First-principles data

1. Ag3NbF8 (space group C222): r²SCAN+rVV10 shifted to the HSE06 gap refractive index along the a axis at 589 nm 1.59, n (E ∥ b, λ = 589 nm) 1.61, RI at 589 nm (along c) 1.69
2. LiTl2CuS2 (space group Ibam, #72): r²SCAN+rVV10 calculated lowest direct bandgap 0.97 eV, calculated Eg^SOC 0.45 eV
3. BaSrAu10 (space group Pmmm): r²SCAN formation energy -0.49 eV/atom
4. K2Na3InO4 (space group Pnnm, #58): r²SCAN avg. Bader charge (K) 0.81 e, avg. Bader charge (Na) 0.84 e, avg. Bader charge (In) 1.65 e, avg. Bader charge (O) -1.45 e
5. Ba5Sb3Cl (space group P6_3/mcm, #193): r²SCAN+rVV10 avg. Bader charge (Ba) 1.28 e, avg. Bader charge (Sb) -1.85 e, avg. Bader charge (Cl) -0.87 e
6. Sc3TiCo2 (space group Cmcm, #63): r²SCAN site-resolved magnetic moment (Ti) 0.81 μ_B, site-resolved magnetic moment (Co) -0.57 μ_B
7. PtOF2 (space group Pca2_1, #29): r²SCAN+rVV10 electron effective mass along the a axis 1.6 m_e, electron effective mass along c 2.0 m_e, effective mass of electrons along the crystallographic b axis 3.8 m_e
8. Sr2TaN3 (space group Cmcm): r²SCAN average volume per atom 16.1 Å^3/atom; vs measured: Sr2TaN3 (C2/c): volume = 17.68 Å³/atom (diffraction)
9. Cu3Rh3S8 (space group R-3m, #166): r²SCAN ⟨V_Bader⟩(Cu) 12.5 Å3, ⟨V_Bader⟩(Rh) 13.6 Å3, ⟨V_Bader⟩(S) 19.6 Å3
10. Al2(HPO3)3 (space group P63/m): r²SCAN me* (DOS) 2.3 m_e, Nc at 300 K 8.6e+19 cm⁻³, energy offset of the second conduction band from the first 0.00 eV, hole eff. mass 8.2 m_e, effective hole mass for density of states calculations 13 m_e, effective density of states in the valence band at 300 K 1.1e+21 cm⁻³
11. MgSc2Hf3N6 (space group C2/m, #12): r²SCAN scandium 3d density of states at the Fermi energy per eV per scandium atom 0.36, hafnium 5d density of states at the Fermi energy per eV per hafnium atom 0.33, nitrogen 2p density of states at the Fermi energy per eV per nitrogen atom 0.068
12. C28H26N2O4Ti (space group C2, #5): r²SCAN+rVV10 calculated band gap 1.84 eV